Calculated properties

1. NiLiH2 (space group #123): r2SCAN phonon-limited resistivity at 300 K 5.8 μΩ cm
2. omeiite (OsAs2), temperature: 300: r2SCAN share of the heat-carrying phonons' scattering that is by four-phonon collisions at 300 K by the Boltzmann equation in r2SCAN 4 %, free path beyond which half of the heat is carried at 300 K by the Boltzmann equation in r2SCAN 61.0 nm
3. GaRbO2 (space group #64), spin polarisation off: r2SCAN volume 17.5 Å³/atom
4. Sn4Li11 (space group #221): PBEsol volume 18.3 Å³/atom
5. Ba3I5Cl (space group #38): HSE06 calculated band gap 3.94 eV
6. Ir4K2BP3 (space group #99): PBEsol formation energy -0.51 eV/atom
7. PtCaB (space group #187): r2SCAN width of the hyperbolic range of photon energy 1.00 eV, chroma C* 7, lightness L* 76, redness a* -3, yellowness b* -6, least plasma energy over polarisations 2.94 eV
8. La2Cu2O2SeS (space group P4mm): HSE06 net magnetic moment 0.00 μB/atom
9. Cu3K2CsAs2 (space group #166): r2SCAN+rVV10 formation energy -0.40 eV/atom
10. Ga3Ti2Hf3H (space group #193): r2SCAN net magnetic moment 0.00 μB/atom
11. Cs2PoSe3 (space group #8): HSE06 calculated least direct gap 2.37 eV
12. FeSr2TlO5 (space group #123): r2SCAN formation energy -2.09 eV/atom
13. KH3F4 (space group R3): r2SCAN, of the electrons alone, at long wavelengths refractive index 1.253, birefringence 0.041
14. BiLiS2 (space group #166): G0W0 with spin-orbit coupling calculated band gap 1.42 eV
15. SbB3O6 (space group #5): r2SCAN with independent particles and HSE06's gap, where absorption reaches 1 per μm (remark: by direct transitions alone, 0.53 eV above the indirect gap) photon energy at which absorption reaches 1 per μm 5.85 eV
16. Ge4Te3I2 (space group #164): r2SCAN+rVV10 density-of-states mass of the electrons 1.16 mₑ, electron mass in the lightest direction 0.34 mₑ, electron mass in the heaviest direction 13.08 mₑ, electrons' distance to the next band at their edge 0.00 eV, density-of-states mass of the holes 0.17 mₑ, hole mass in the lightest direction 0.07 mₑ
17. Na3HTe (space group #221): r2SCAN+rVV10 net magnetic moment 0.00 μB/atom
18. KPF6 (potassium hexafluorophosphate) (space group #148): r2SCAN+rVV10 (remark: without LO-TO splitting) highest zone-center phonon frequency 807 cm-1
19. Pb4In4Ba (space group #139): r2SCAN volume 31.4 Å³/atom
20. B4P4N4Se3 (space group C2/m): r2SCAN with independent particles and HSE06's gap electronic permittivity by independent particles 4.39, Abbe number 15.5, spread of the onset of absorption between polarisations 0.28 eV, limiting solar efficiency of a film 500 nm thick 3.2 %, absorption coefficient at 589 nm 0.00 per μm
21. Ta3Ba2CsO10 (space group #123): DD-r2SCANH with spin-orbit coupling excess of the least direct gap over the band gap by DD-r2SCANH 0.32 eV
22. HgZn3O4 (space group C2): r2SCAN+rVV10 net magnetic moment 0.00 μB/atom
23. ScNiSi (space group Pnma): r2SCAN volume 14.7 Å³/atom; vs lab value: volume 14.81 Å³/atom (diffraction)
24. PdCs2I6 (space group #139): r2SCAN+rVV10 net magnetic moment 0.00 μB/atom